Calculated properties

1. W3MoGeSi7 (Imm2): PET-OMat-S (machine-learned potential) (remark: without LO-TO splitting) highest phonon wavenumber at q = 0 (without LO–TO splitting) 416 cm^-1
2. rock-salt ZrN (Fm-3m): DFT (PBE) (remark: without LO-TO splitting) highest phonon wavenumber at q = 0 (without LO–TO splitting) 477 cm^-1
3. AlInP2 (P-4m2), +0.5% [110] uniaxial strain: DFT (PBE) (remark: without LO-TO splitting) highest phonon wavenumber at q = 0 (without LO–TO splitting) 400 cm^-1
4. Nb2TaC3 (Immm): PET-MAD-S 1.6 (machine-learned potential) (remark: without LO-TO splitting) highest phonon wavenumber at q = 0 (without LO–TO splitting) 585 cm^-1
5. zinc blende GaAs, under biaxial strain of +1.5% in the (110) plane, other dimensions fixed: GFN1-xTB (tight binding) (remark: without LO-TO splitting) highest phonon wavenumber at q = 0 (without LO–TO splitting) 205 cm^-1 [observed: unstrained GaAs (F-43m): highest zone-centre phonon 267.5 cm⁻¹ (zone-centre TO phonon)]
6. AlS, two-dimensional (2D) nanosheet: r2SCAN meta-GGA (remark: without LO-TO splitting) highest phonon wavenumber at q = 0 (without LO–TO splitting) 502 cm^-1
7. Zn7S4Se3 (R3m): PET-OMAD-S+D3(BJ) (machine-learned potential) (remark: without LO-TO splitting) highest phonon wavenumber at q = 0 (without LO–TO splitting) 344 cm^-1
8. β-CuCl: DFT (PBE) (remark: without LO-TO splitting) highest phonon wavenumber at q = 0 (without LO–TO splitting) 245 cm^-1 [observed: CuCl (F-43m): highest zone-centre phonon 173 cm⁻¹ (single crystal, 80 K, Raman)]
9. MoSSe, two-dimensional (2D) nanosheet, under an in-plane biaxial strain of -3%: Stillinger-Weber (force field) (remark: without LO-TO splitting) highest phonon wavenumber at q = 0 (without LO–TO splitting) 479 cm^-1
10. MnTe (Fm-3m): DFT (PBE) (remark: not the ground state; without LO-TO splitting) highest phonon wavenumber at q = 0 (without LO–TO splitting) 144 cm^-1 [observed: MnTe (F-43m): highest zone-centre phonon 190 cm⁻¹ (film, 17 K, Raman scattering)]
11. Ga2TeSe, two-dimensional (2D) nanosheet, +1% uniaxial strain along the shortest lattice vector: PET-OMat-S (machine-learned potential) (remark: without LO-TO splitting) highest phonon wavenumber at q = 0 (without LO–TO splitting) 276 cm^-1
12. MoOs2Al (Fm-3m): r²SCAN+rVV10 (remark: without LO-TO splitting) highest phonon wavenumber at q = 0 (without LO–TO splitting) 325 cm^-1
13. L10 AgAu (P4/mmm), +3% [100] uniaxial strain, lateral dimensions fixed: EAM (force field) (remark: without LO-TO splitting) highest phonon wavenumber at q = 0 (without LO–TO splitting) 146 cm^-1
14. tetragonal NbNaO3 (P4/mbm): DFT (PBE) (remark: doubtful; without LO-TO splitting) highest phonon wavenumber at q = 0 (without LO–TO splitting) 855 cm^-1
15. spinel CdIn2O4 (Fd-3m): DFT-LDA (remark: without LO-TO splitting) highest phonon wavenumber at q = 0 (without LO–TO splitting) 603 cm^-1
16. full-Heusler NbFe2Al (Fm-3m): SevenNet-0 (machine-learned potential) (remark: without LO-TO splitting) highest phonon wavenumber at q = 0 (without LO–TO splitting) 304 cm^-1
17. LaSc3 (Fm-3m): vdW-DF-cx (remark: without LO-TO splitting) highest phonon wavenumber at q = 0 (without LO–TO splitting) 193 cm^-1
18. Sr2GaAl2Ge (Pmm2): PET-OMat-S (machine-learned potential) (remark: without LO-TO splitting) highest phonon wavenumber at q = 0 (without LO–TO splitting) 329 cm^-1
19. GeSi3 (P3m1): GFN1-xTB (tight binding) (remark: without LO-TO splitting) highest phonon wavenumber at q = 0 (without LO–TO splitting) 448 cm^-1 [observed: Si0.75Ge0.25 (diamond-type random alloy, Fd-3m): highest zone-centre phonon 502 cm⁻¹ (film, 300 K, Raman scattering)]
20. AlYO3 (Imma): SevenNet-0+D3(BJ) (machine-learned potential) (remark: without LO-TO splitting) highest phonon wavenumber at q = 0 (without LO–TO splitting) 759 cm^-1
21. AlB6N4P3 (Cm): PET-MAD-S 1.6 (machine-learned potential) (remark: doubtful: it relaxed to a cell whose proportions differ from the given one's by over 8%; without LO-TO splitting) highest phonon wavenumber at q = 0 (without LO–TO splitting) 1144 cm^-1
22. SiGe9 (R3m): GFN1-xTB (tight binding) (remark: without LO-TO splitting) highest phonon wavenumber at q = 0 (without LO–TO splitting) 312 cm^-1
23. galena (PbS) (Fm-3m): DFT-LDA (remark: without LO-TO splitting) highest phonon wavenumber at q = 0 (without LO–TO splitting) 41 cm^-1 [observed: highest zone-centre phonon 65.04 cm⁻¹ (300 K, zone-centre TO phonon)]
24. hexagonal close-packed Ir, -2% equibiaxial strain in (0001): GFN1-xTB (tight binding) (remark: without LO-TO splitting) highest phonon wavenumber at q = 0 (without LO–TO splitting) 102 cm^-1